Simulation summary

At the PET-OMat-S (machine-learned potential) level, trigonal ordered ZnS0.5Se0.5 [P3m1] (1.5 GPa) shows an average volume per atom of 21.4 A^3/atom.
Experimentally, AgGa (Pm-3m) has a volume of 15.94 Å³/atom (diffraction). At the PBE level, rhombohedral AgGa [R-3m] shows an average volume per atom of 17.8 A^3/atom.